DFT-HSE06 run on MoSSe (P-6m2, #187), under biaxial strain of -2.25% in the (0001) plane finished: calculated band gap = 1.3 eV; vs experiment: MoSSe (Janus 1H monolayer, P3m1): optical gap 1.75 eV (monolayer, 77 K, photoluminescence)